According to PET-OMat-S (machine-learned potential), Cs4TlI5 (I4, #79) has a single-crystal elastic constant C44 of 2.07 GPa, a highest phonon frequency at q = 0 for the cell used in the calculation of 64.00 1/cm, a Poisson's ratio (Hill) of 0.297, an aggregate compressional wave velocity VP of 1.830 km s⁻¹, a vt (polycrystal) of 0.983 km s⁻¹ and a Debye temperature (elastic) of 84.47 K.

At the MS-PBEl level, YTlPbI6 (P312, #149) shows a mh* (harmonic average over directions) of 3.603 m0.

At the GGA-PBEsol level, YCuMnGe2 (I-4m2, #119) (uniaxial strain ε = -1.5% along [110]) shows a wavenumber of the lowest-lying optical phonon at the Brillouin zone centre (negative if imaginary) of 108.5 1/cm.

At the r2SCAN0 level, SiO2 (C2/m, #12) shows a V/N of 8 Å^3/atom. As measured, SiO2 (P3221) has a volume of 12.57 Å³/atom (diffraction).

According to HSE, Zr2Co (I4/mmm, #139) (using the Ti2Co cell parameters) has a DOS within ~0.2 eV of EF of 0.483 states/eV per atom and a mean carrier speed at the Fermi energy of 4.941 10⁵ m/s.

According to HISS+SOC, Sr2Zn3CdO6 (C2) has a compression modulus of 129 GPa.

At the AM05 level, HfO2 (Pmn21, #31) shows a V/N of 11 Å^3/atom. As measured, HfO2 (P21/c) has a volume of 11.53 Å³/atom (diffraction).

According to GGA-PBEsol, CaS3 (Aea2, #41) has a heat of formation of -1.0 eV atom⁻¹.

According to GGA-PBEsol, Sn2GeSTe2 (P3m1, #156) has a calculated lowest direct band-gap energy E_dir of 0.192 eV.

According to MN15, Rb2Mg2AsBi (P4mm, #99) has a calculated lowest direct band-gap energy E_dir of 1.961 eV.

According to r²SCAN, GaAl3As4 (P2/m, #10) has an average distance between Al and its 6 nearest neighbours of 2.632 Å.

According to HSE, SrLaPt2Ga2 (P-3m1, #164) (remark: without LO-TO splitting) has an ω_max(Γ) of 187 1/cm.

At the GLLB-SC level, BaSn2S3 (I4/mmm, #139) shows an average electron effective mass of 0.19 m0.

According to WC+SOC, Hf2RuRh (Fm-3m) has a DOS within ~0.2 eV of EF of 0.802 states/eV per atom and a mean carrier speed at the Fermi energy of 3.851 10⁵ m/s.

At the r²SCAN level, Cu2Hg2In2TeS5 (P1, #1) shows a V/N of 24 Å^3/atom.

At the GGA-PBEsol level, MgScSe2 (P4/mmm) shows a V/N of 20 Å^3/atom.